DFT results

Q: What does PBEsol give for Be1 Hg4 S4 Se1 in R3m, #160?
A: The calculated band gap is 0.00 eV.

Q: What does r2SCAN+D4 give for Al1 Ga2 N2 P1 in Imm2, #44 (biaxial ε∥ = +1%, (100) plane)?
A: The calculated band gap is 0.41 eV.

Task: estimate the r2SCAN result for Hf2 N2 Se1 in Immm, #71.
Answer: calculated band gap 2.37 eV

Q: What does HSE06 give for Al1 Au1 Nb1 in I4mm, #107?
A: The calculated band gap is 0.00 eV.

Task: estimate the optB88-vdW result for Tl2SnPbSe3 in Cm.
Answer: calculated band gap 0.21 eV

Q: What does HISS+SOC give for Cd1 Mg1 Se3 Zn1 in Imm2, #44?
A: The calculated band gap is 2.60 eV.

Q: What does vdW-DF-cx give for Ge1 Ir1 Pt1 in F-43m, #216?
A: The calculated band gap is 0.00 eV.

Q: What does r2SCAN give for B4 Hf1 Zr1 in Immm, #71?
A: The calculated band gap is 0.00 eV.

Q: What does HSE06 give for NbZr2TiN2 in Amm2?
A: The calculated band gap is 0.00 eV.

Q: What does LAK give for MgGa2Te4 in P-42m?
A: The calculated band gap is 1.23 eV.

Task: estimate the HSE06 result for Ge1 Ni1 Zr4 in I422, #97.
Answer: calculated band gap 0.00 eV

Task: estimate the HSE06 result for magnesium hafnate in R32, #155.
Answer: calculated band gap 5.35 eV

Task: estimate the r2SCAN result for hafnium silicate in P2₁/m, #11.
Answer: calculated band gap 5.73 eV
As measured, HfSiO4 (amorphous) has a band gap of 6.0 eV.

Task: estimate the PBEsol+DMFT result for ruthenium aluminide in I4₁/amd, #141.
Answer: calculated band gap 0.00 eV
Experiment gives RuAl (Pm-3m) a band gap of 0 eV (metallic, no gap).

Q: What does LDA give for Al2BP2As in I-4m2 (-1.6% biaxial strain in the (001) plane)?
A: The calculated band gap is 0.51 eV.

Q: What does HSE06 give for Al1 Cl6 Cs2 Li1 in Fm-3m, #225 (biaxial ε∥ = +0.75%, (111) plane)?
A: The calculated band gap is 5.31 eV.

Q: What does PBEsol+DMFT give for Bi1 Ni2 in Fd-3m, #227?
A: The calculated band gap is 0.00 eV.

Task: estimate the DD-r2SCANH result for La1 Na1 O2 in R-3m, #166.
Answer: calculated band gap 4.33 eV

Task: estimate the DD-r2SCANH+SOC result for P3 Sb1 in R3, #146.
Answer: calculated band gap 1.14 eV

Task: estimate the DD-RSH-CAM result for Br1 Cl1 Sr1 in R-3m, #166 (fixed BaClBr cell).
Answer: calculated band gap 7.30 eV

Q: What does DSH give for Ga2O3 in Pbcn (+0.5% biaxial strain in the (010) plane)?
A: The calculated band gap is 5.42 eV.
In the lab, Ga2O3 (phase not stated) shows a band gap of 4.8 eV (native surface oxide on Ga).

Q: What does HISS give for Hf2 Li1 Ti1 in P4/mmm, #123?
A: The calculated band gap is 0.00 eV.

Q: What does PBEsol give for Ga1 K1 S4 Si1 in I-4, #82?
A: The calculated band gap is 3.10 eV.

Q: What does optB88-vdW give for As4 Ca2 Cs1 Rb3 Sr2 in Fmm2, #42 (at 1 GPa)?
A: The calculated band gap is 1.14 eV.